Computed values

Crystal & Symmetry & System & lab value & Theory & Remark & Result \\
\hline
CsNiSiO$_4$ & P31c, trigonal & - & - & PBE+U & - & formation enthalpy -2.14 eV per atom \\
Mo$_2$SSe$_3$ & - & nanosheet & - & PBE & doubtful & electron affinity 3.82 eV \\
TlBiS2 & R-3m & - & volume = 26.59 Å³/atom (295 K, diffraction) & MACE-MPA-0 (machine-learned potential) & - & average volume per atom 28.1 Å^3/atom \\
Ba3Ti3O8 & C2/m & -2% uniaxial strain along [100] & - & PBE & - & N(E) within ~0.4 eV of E$_F$ 0.307 states/eV per atom; spin polarization ratio near the Fermi energy 43.10 %; largest local magnetic moment (spin contribution) 0.458 Bohr magnetons; strain energy 3.578 meV/atom; uniaxial tensile stress (negative in compression) -3.861 GPa \\
Cs$_2$PbSnI$_6$ & P4/m, tetragonal & (001) plane strained biaxially by -3% & - & PET-OMAD-S (machine-learned potential) & - & strain energy 9.198 meV/atom; mean in-plane stress σ$_∥$ (positive = tensile) -1.164 GPa \\
Zn$_2$Sn$_2$C$_3$ & R3m, rhombohedral & using the Cd$_2$Sn$_2$C$_3$ cell parameters & - & PBEsol & - & mean nearest-neighbour (NN) spacing 2.194 Å; mean first-shell distance at the Zn site 2.322 Å \\
GaAl3P2Sb2 & P-4m2 & - & - & r²SCAN+D3(BJ) & without LO-TO splitting & highest-frequency Γ mode without LO–TO splitting 410 cm⁻¹ \\
Al$_2$InGaO$_6$ & R3, rhombohedral & - & - & PBE & - & electron effective mass m* 0.29 m_0 \\
C & Fd-3m, cubic & (001) plane strained biaxially by -1% & - & AIREBO (force field) & - & lowest zone-centre optic mode frequency (negative when imaginary) 1624 cm⁻¹ \\
Ru2Br3I3 & Amm2 & -0.8% biaxial strain in the (100) plane & - & PBE+D3(BJ) & - & lattice constant a 5.987 Å; unit-cell parameter b 11.41 Å; unit cell dimension c 6.630 Å; ρ$_{calc}$ 6.032 g/cc; mean nearest-neighbour (NN) spacing 2.582 Å; shortest Br–X distance (X in the first shell) 2.536 Å \\
TaVCN & P3m1, trigonal & - & - & SevenNet-0 (machine-learned potential) & - & average volume per atom 10.5 Å^3/atom \\
CdAs$_2$ & I4$_1$22, tetragonal & (001) plane strained biaxially by +2% & - & CHGNet 0.3.0 (machine-learned potential) & - & strain energy 1.274 meV/atom; mean in-plane stress σ$_∥$ (positive = tensile) 0.367 GPa \\
Mo4Se3 & R-3m & - & - & PBE+D3(BJ) & - & lattice constant a 3.124 Å; unit cell dimension c 41.71 Å; ρ$_{calc}$ 8.772 g/cc; mean nearest-neighbour (NN) spacing 2.521 Å \\
corundum-type Ga$_2$O$_3$ & - & (0001) plane strained biaxially by -1.5% & - & LDA & - & orientationally averaged effective hole mass (harmonic average) 1.272 m_0 \\
trigonal Te & P3221 & - & C44 = 30.94 GPa (single crystal), Poisson's ratio = 0.33 (hexagonal), longitudinal speed of sound = 2610 m/s, or 2.61 km/s, transverse speed of sound = 1.41 km/s (polycrystal, 98% dense, ultrasonic pulse-echo), Debye temperature = 153 K (low temperature limit) & LDA & - & stiffness matrix element C44 49.12 GPa; polycrystalline Poisson's ratio ν (Hill average) 0.240; longitudinal sound velocity v$_l$ (polycrystalline) 3.334 km/s; transverse sound velocity v$_t$ of the polycrystalline aggregate 1.950 km/s; Debye temperature from elastic constants 202.6 K \\
SrCa$_2$F$_6$ & I4/mmm, tetragonal & [100] axis strained uniaxially by +3% & - & HSE06@PBE & - & theoretical energy gap 9.16 eV \\